[DFT (r2SCAN)] Cu2BeSnTe4 (space group I-4), (112) surface (remark: may be polar): surface energy = 0.38 J/m²
[DFT (r2SCAN)] orthorhombic Sc7Al3 (space group #65), (100) surface: surface energy = 1.23 J/m²
[Meep, on PBEsol] monoclinic In4SbS8 (space group #8), gap: HSE06, wavelength: 193, period: 100, width: 30, height: 150: wire-grid extinction ratio at 193 nm = 24.5 dB, wire-grid transmittance at 193 nm = 28 %
[DFT (r2SCAN)] rhombohedral Y4SbSe3 (space group #166): root-mean-square Fermi velocity = 7.02 10⁵ m/s, plasma frequency along a = 4.76 eV, plasma frequency along b = 4.76 eV, plasma frequency along c = 3.90 eV
[hybrid DFT (HSE06)] orthorhombic BaCrF5 (space group #19): calculated least direct gap = 5.85 eV, calculated band gap with spin-orbit coupling = 5.84 eV
[DFT (r2SCAN)] orthorhombic CsErCdTe3 (space group #63): volume = 37.9 Å³ per atom [experimental value: volume = 36.59 Å³/atom (293 K, diffraction)]
[phonons at Γ and the response to a field (r²SCAN+rVV10)] orthorhombic CdBe2Se3 (space group #36), temperature: 600, bands: hse06, carriers: holes, doping: 19: static permittivity, as AMSET was given it = 8.9, polar phonon's effective energy = 34 meV
[r²SCAN+U] monoclinic ZrWO4 (space group #13): net moment = 0.00 μB per atom
[r²SCAN+U] orthorhombic Gd2WO6 (space group #19): volume = 13.5 Å³ per atom
[r²SCAN+rVV10] monoclinic Sn5S6 (space group #12): energy of formation = -0.44 eV per atom
[r²SCANh] monoclinic Pb2Ti3O8 (space group #12): calculated least direct gap = 2.99 eV, calculated band gap with spin-orbit coupling = 2.75 eV, density = 6.30 g/cm³, energy above competing phases = 24 meV/atom
[hybrid DFT (HSE06)] tetragonal Zn2SiS4 (space group #82): volume = 20.4 Å³ per atom
[r²SCANh] Bi2TeO6 (space group Cmce): net moment = 0.00 μB per atom
[G0W0@r²SCAN, with spin-orbit coupling where it matters, averaged at 300 K, over all directions] tetragonal Ga4SnSb2Se (space group #121): mean electron mass by G0W0 = 0.048 mₑ
[DFT-PBEsol] Li3CaGa2 (space group Cmcm): net moment = 0.00 μB per atom
[Boltzmann equation in r²SCAN+U] triclinic V4O5(PO4)2 (space group #1): share of the lattice thermal conductivity that is tunnelling between modes at 300 K by the Boltzmann equation in r2SCAN+U = 4.81 %, mean width of the phonons, as a share of their frequency, in r2SCAN+U at 300 K = 1.1 %